r2SCAN run on orthorhombic Sr4Au6AlGa (Fmm2, #42) finished: a-axis length = 8.152 Å, b-axis lattice constant = 9.250 Å, c = 16.14 Å, mass density = 8.888 g/cc, average distance from each atom to its closest neighbor = 2.829 Å
r2SCAN+D3(BJ) run on 6R-tantalum diselenide (R3m, #160), -1% uniaxial strain along [11-20] finished: a-axis length = 3.464 Å, c = 37.92 Å, mass density = 8.622 g/cc, average distance from each atom to its closest neighbor = 2.584 Å, minimum first-shell coordination distance d_min of Ta = 2.582 Å, longest Ta bond length in the first coordination shell = 2.597 Å [experiment: unstrained TaSe2 (2H, P63/mmc): density = 8.669 g/cm³; unstrained TaSe2 (6R, R3m): a = 3.46 Å]
r2SCAN run on rhombohedral Sc2Mn3Ga (R-3m, #166), at 5 GPa finished: a-axis length = 4.803 Å, c = 12.56 Å, mass density = 6.440 g/cc, average distance from each atom to its closest neighbor = 2.563 Å, mean bond length between the Sc site and its 16 nearest neighbours = 2.914 Å
r2SCAN+rVV10 run on W4SeTe7 (Pm), +1.6% uniaxial strain along [100] finished: a-axis length = 6.182 Å, b-axis lattice constant = 3.504 Å, c = 14.12 Å, mass density = 9.273 g/cc, average distance from each atom to its closest neighbor = 2.682 Å, minimum first-shell coordination distance d_min of Te = 2.719 Å
HSE06 run on ZrO2 (P42/nmc) finished: a-axis length = 3.591 Å, c = 5.198 Å, mass density = 6.106 g/cc, average distance from each atom to its closest neighbor = 2.073 Å, minimum first-shell coordination distance d_min of Zr = 2.073 Å, longest Zr bond length in the first coordination shell = 2.073 Å [experiment: a = 5.11 Å (tetragonal, face-centred fluorite-type cell), density = 6.1 g/cm³ (tetragonal, high-temperature form)]
HSE06 run on rhombohedral potassium cyanide (R3m, #160), at 5 GPa finished: a-axis length = 5.021 Å, c = 6.868 Å, mass density = 2.163 g/cc, average distance from each atom to its closest neighbor = 1.703 Å, minimum first-shell coordination distance d_min of K = 2.772 Å, longest K bond length in the first coordination shell = 2.968 Å [experiment: KCN (Fm-3m) at ambient pressure: density = 1.56 g/cm³ (given as specific gravity)]
PBEsol run on tetragonal Cs2MnCl5Br (I4mm, #107), spins parallel finished: a-axis length = 7.269 Å, c = 10.02 Å, mass density = 3.625 g/cc, average distance from each atom to its closest neighbor = 2.579 Å
PBEsol run on orthorhombic MoIr2Co (Cmcm, #63) finished: a-axis length = 5.380 Å, b-axis lattice constant = 9.266 Å, c = 4.260 Å, mass density = 16.86 g/cc, average distance from each atom to its closest neighbor = 2.609 Å
PBEsol run on HoSb2O4Cl (P4/mmm) finished: a-axis length = 3.752 Å, c = 8.617 Å, mass density = 6.952 g/cc, average distance from each atom to its closest neighbor = 2.312 Å
r2SCAN+D3(BJ) run on HfSnSe4 (P-1) finished: a-axis length = 3.777 Å, b-axis lattice constant = 6.634 Å, c = 6.644 Å, mass density = 6.454 g/cc, average distance from each atom to its closest neighbor = 2.678 Å
PBEsol run on tetragonal MoPd4Ni3 (I4/mmm, #139), at 6 GPa finished: a-axis length = 3.748 Å, c = 14.52 Å, mass density = 11.36 g/cc, average distance from each atom to its closest neighbor = 2.585 Å, mean bond length between the Pd site and its 12 nearest neighbours = 2.623 Å
r2SCAN run on monoclinic MgV5O12 (C2, #5) finished: a-axis length = 9.953 Å, b-axis lattice constant = 8.943 Å, c = 5.746 Å, mass density = 3.264 g/cc, average distance from each atom to its closest neighbor = 1.729 Å, β angle of the conventional unit cell = 110.5 deg
r2SCAN+rVV10 run on triclinic C12H4I4Se2S4 (P-1, #2), at 8 GPa finished: a-axis length = 6.604 Å, b-axis lattice constant = 7.777 Å, c = 8.273 Å, mass density = 4.295 g/cc, average distance from each atom to its closest neighbor = 1.483 Å, minimum first-shell coordination distance d_min of S = 1.699 Å
r2SCAN run on monoclinic In4AlP2Sb3 (C2, #5) finished: a-axis length = 13.73 Å, b-axis lattice constant = 6.215 Å, c = 9.773 Å, mass density = 5.101 g/cc, average distance from each atom to its closest neighbor = 2.569 Å, β angle of the conventional unit cell = 134.5 deg
HSE06+D3 run on C10H6Ga2F4N4 (C2/m) finished: a-axis length = 11.05 Å, b-axis lattice constant = 9.582 Å, c = 6.084 Å, mass density = 2.068 g/cc, average distance from each atom to its closest neighbor = 1.308 Å, β angle of the conventional unit cell = 97.66 deg
r2SCAN run on tetragonal MgPd4Zn3 (P4/mmm, #123) finished: a-axis length = 4.119 Å, c = 6.737 Å, mass density = 9.388 g/cc, average distance from each atom to its closest neighbor = 2.645 Å
r2SCAN run on orthorhombic TiAlO3 (Pnma, #62), -3% uniaxial strain along [010] finished: a-axis length = 5.256 Å, b-axis lattice constant = 6.888 Å, c = 4.881 Å, mass density = 4.617 g/cc, average distance from each atom to its closest neighbor = 1.903 Å, minimum first-shell coordination distance d_min of Ti = 2.042 Å
r2SCAN run on orthorhombic SrCu2O3 (Cmmm, #65), -3% uniaxial strain along [001] finished: a-axis length = 3.939 Å, b-axis lattice constant = 11.55 Å, c = 3.410 Å, mass density = 5.625 g/cc, average distance from each atom to its closest neighbor = 2.015 Å, minimum first-shell coordination distance d_min of Cu = 1.893 Å [experiment: SrCu2O3 (Cmmm): a = 3.93 Å (290 K, powder X-ray diffraction, on the paper's own axes)]
r2SCAN run on triclinic CuWO4 (P-1), +3% uniaxial strain along [001] finished: a-axis length = 4.682 Å, b-axis lattice constant = 4.867 Å, c = 6.053 Å, mass density = 7.603 g/cc, average distance from each atom to its closest neighbor = 1.851 Å, minimum first-shell coordination distance d_min of Cu = 1.905 Å [experiment: CuWO4 (P-1): a = 4.71, b = 5.845, c = 4.888 Å (on the paper's own axes); unstrained CuWO4 (P-1): density = 7.5 g/cm³ (298 K)]
PBE+U run on Eu5W2B6 (R-3m) finished: a-axis length = 5.590 Å, c = 28.18 Å
r2SCAN run on monoclinic BaCuBiS3 (P2_1/m, #11), +1.5% uniaxial strain along [010] finished: a-axis length = 8.648 Å, b-axis lattice constant = 4.117 Å, c = 8.860 Å, mass density = 5.499 g/cc, average distance from each atom to its closest neighbor = 2.647 Å, minimum first-shell coordination distance d_min of S = 2.355 Å
HSE06 run on orthorhombic Ag2AsOF5 (Imm2, #44), +2% biaxial strain in the (001) plane finished: a-axis length = 6.476 Å, b-axis lattice constant = 8.004 Å, c = 6.366 Å, mass density = 4.043 g/cc, average distance from each atom to its closest neighbor = 1.863 Å, minimum first-shell coordination distance d_min of F = 1.770 Å
r2SCAN run on tetragonal Ga2Mg5Bi (I4/mmm, #139), -0.8% biaxial strain in the (001) plane finished: a-axis length = 6.252 Å, c = 8.705 Å, mass density = 4.586 g/cc, average distance from each atom to its closest neighbor = 3.102 Å, minimum first-shell coordination distance d_min of Mg = 3.102 Å, longest Mg bond length in the first coordination shell = 3.126 Å
r2SCAN run on La2Co4InGa3 (P-4m2), +0.5% uniaxial strain along [001] finished: a-axis length = 4.198 Å, c = 10.06 Å, mass density = 7.842 g/cc, average distance from each atom to its closest neighbor = 2.582 Å, minimum first-shell coordination distance d_min of La = 3.140 Å, longest La bond length in the first coordination shell = 3.474 Å
r2SCAN run on tetragonal molybdenum monoboride (I4_1/amd, #141), +3% uniaxial strain along [001] finished: a-axis length = 3.093 Å, c = 17.48 Å, mass density = 8.480 g/cc, average distance from each atom to its closest neighbor = 2.084 Å, minimum first-shell coordination distance d_min of B = 1.862 Å, longest B bond length in the first coordination shell = 1.862 Å [experiment: unstrained MoB (α, I41/amd): density = 8.65 g/cm³; unstrained MoB (α, MoB type, I41/amd): a = 3.11, c = 16.97 Å]
r2SCAN+D3(BJ) run on WHfS2Te2 (P-3m1) finished: a-axis length = 3.315 Å, c = 28.03 Å, mass density = 8.485 g/cc, average distance from each atom to its closest neighbor = 2.669 Å, minimum first-shell coordination distance d_min of Hf = 2.898 Å, longest Hf bond length in the first coordination shell = 2.899 Å
r2SCAN+rVV10 run on trigonal ZrTiWTe6 (P312, #149) finished: a-axis length = 6.509 Å, c = 6.806 Å, mass density = 7.239 g/cc, average distance from each atom to its closest neighbor = 2.779 Å
r2SCAN run on orthorhombic lanthanum oxide (Pnma, #62) finished: a-axis length = 6.297 Å, b-axis lattice constant = 3.595 Å, c = 13.95 Å, mass density = 6.853 g/cc, average distance from each atom to its closest neighbor = 2.417 Å, minimum first-shell coordination distance d_min of O = 2.362 Å [experiment: La2O3 (hexagonal, P-3m1): density = 6.51 g/cm³ (X-ray)]
r2SCAN run on rock-salt tantalum carbide (Fm-3m, #225), -1.2% biaxial strain in the (111) plane finished: a-axis length = 4.439 Å, mass density = 14.66 g/cc, average distance from each atom to its closest neighbor = 2.219 Å, minimum first-shell coordination distance d_min of Ta = 2.219 Å, longest Ta bond length in the first coordination shell = 2.219 Å, perpendicular strain ε⊥ along the (111) normal = 0.820 % [experiment: unstrained TaC (B1 (NaCl), Fm-3m): a = 4.455 Å (MC_x); unstrained TaC (Fm-3m): density = 14.3 g/cm³ (298 K)]
r2SCAN+rVV10 run on orthorhombic ZrSnSe4 (Imm2, #44) finished: a-axis length = 3.804 Å, b-axis lattice constant = 5.617 Å, c = 14.92 Å, mass density = 5.478 g/cc, average distance from each atom to its closest neighbor = 2.594 Å
r2SCAN run on monoclinic Bi3SbS3 (P2_1/m, #11), -1% biaxial strain in the (100) plane finished: a-axis length = 8.940 Å, b-axis lattice constant = 4.118 Å, c = 11.88 Å, mass density = 6.425 g/cc, average distance from each atom to its closest neighbor = 2.717 Å, minimum first-shell coordination distance d_min of Sb = 2.947 Å
r2SCAN run on Sc4Co2Cu (R-3m) finished: a-axis length = 4.438 Å, c = 21.33 Å, mass density = 4.946 g/cc, average distance from each atom to its closest neighbor = 2.669 Å